Calculated properties

Crystal & Symmetry & System & Theory & Volume [A^3/atom] & experimental value \\
\hline
tetragonal CI$_{4}$ & I$\bar{4}$2m, #121 & -0.8% uniaxial strain along [110] & DFT-LDA & 32.5 & - \\
KAuSe2 & P4/mbm & - & GGA-PBEsol & 27.1 & volume = 27.16 Å³/atom (diffraction) \\
TaPd4Au3 & I4/mmm & - & GGA-PBEsol & 15.7 & - \\
tetragonal Ti$_{5}$MoCu$_{2}$ & I4/mmm, #139 & - & GGA-PBEsol & 14.9 & - \\
Ni2Se3S & Cm & - & r2SCAN+D3(BJ) & 17.2 & - \\
tetragonal Fe$_{7}$GaN$_{2}$ & P4/mmm, #123 & - & GGA-PBEsol & 10.1 & - \\
LaPt2As & I-42d & - & HSE & 24.6 & - \\
hexagonal Ta$_{6}$FeBi$_{2}$ & P$\bar{6}$2m, #189 & - & HSE & 18.5 & - \\
NbPtSSe3 & P3m1 & - & DFT-LDA & 20.0 & - \\
tetragonal Zr$_{2}$Pt$_{2}$GaBi & I$\bar{4}$2d, #122 & +2% biaxial strain in the (110) plane & HSE & 21.6 & - \\
Zn3SnSeTe3 & R3m & - & GGA-PBEsol & 23.3 & - \\
orthorhombic Al$_{7}$N$_{3}$P$_{3}$As & Imm2, #44 & - & GGA-PBEsol & 15.7 & - \\
Cs4CdBi2Cl12 & R-3m & - & r²SCAN & 33.1 & - \\
orthorhombic MnFe$_{3}$B$_{4}$ & Pmm2, #25 & - & GGA-PBEsol & 7.8 & - \\
monoclinic Ti$_{3}$MoAl$_{8}$ & Cm, #8 & - & PET-OMat-S (machine-learned potential) & 15.7 & - \\
rhombohedral MgLa$_{4}$Ag$_{2}$Zn & R$\bar{3}$m, #166 & - & optB86b-vdW & 27.5 & - \\
orthorhombic PbSi$_{5}$ & Fmm2, #42 & - & SevenNet-0 (machine-learned potential) & 25.5 & - \\
Ti4SnSb & P-6m2 & - & SevenNet-l3i5 (machine-learned potential) & 18.4 & - \\
rhombohedral Ag$_{2}$MnSO$_{6}$ & R3, #146 & - & r²SCAN & 11.2 & - \\
KBiSn2O6 & R3 & - & r²SCAN & 13.6 & - \\
tetragonal FePt$_{2}$Ga & I4/mmm, #139 & - & r²SCAN & 14.3 & - \\
tetragonal Zn$_{3}$Lu$_{4}$Ga & P4/mmm, #123 & - & GGA-PBEsol & 20.3 & - \\
trigonal Sc$_{2}$CuAlO$_{5}$ & P3m1, #156 & - & rev-vdW-DF2 & 11.7 & - \\
Chevrel-phase Mo$_{3}$Te$_{4}$ & - & -1% uniaxial strain along [0001] & r²SCAN & 26.4 & unstrained Mo3Te4 (R-3): volume = 24.94 Å³/atom (293 K, diffraction) \\